Calculated properties

| compound | space group | system | method | remark | result | experimental value |
|---|---|---|---|---|---|---|
| Ca2HfO4 | Pbam | Bi on Hf's site | r2SCAN, against HSE06's band edges | - | defect's donor level, below the conduction-band bottom 3.15 eV; defect's acceptor level, above the valence-band top 2.36 eV; defect's deepest level, from the nearer band edge 2.36 eV | - |
| Ni₂Ac | P6/mmm, No. 191 | - | DFT-r2SCAN | - | net moment 0.00 μB/atom | - |
| K2PbCl4 | Pbam | - | r2SCAN+rVV10 | - | net moment 0.00 μB/atom | - |
| Sr2CaMoO6 | P21/c | - | DFT-HSE06 | - | energy of formation -2.71 eV/atom | - |
| Ta₁₁BiCa₈O₃₈ | P2, No. 3 | - | r2SCANh | - | net moment 0.00 μB/atom | - |
| YPr₁₅I₁₆O₈₀ | C2, No. 5 | - | DFT-r2SCAN | 4f moments left out | net moment 0.00 μB/atom | - |
| Ruddlesden-Popper barium orthoplumbate | I4/mmm, No. 139 | - | DFT-HSE06 | - | calculated band gap 2.47 eV | band gap = 1.45 eV (powder, diffuse reflectance) |
| Ru₁₉La₅P₁₂ | P6̄2m, No. 189 | - | DFT-r2SCAN | - | net moment 0.00 μB/atom | - |
| K₆Si₂O₇ | P2₁/c, No. 14 | - | r2SCAN+rVV10 | - | mean electron mass 0.49 m_e | - |
| Sb₄Te₃ (0001) surface | R3̄m, No. 166 | - | r2SCAN+D4 | - | surface energy 0.14 J/m2 | - |
| InSbSe | Pnma, No. 62 | - | G₀W₀@r2SCAN | - | calculated band gap by G0W0 1.20 eV | - |
| diindium pentatelluride(I) | - | - | DFT-HSE06 | - | calculated least direct gap 1.60 eV; calculated band gap with spin-orbit coupling 1.21 eV | - |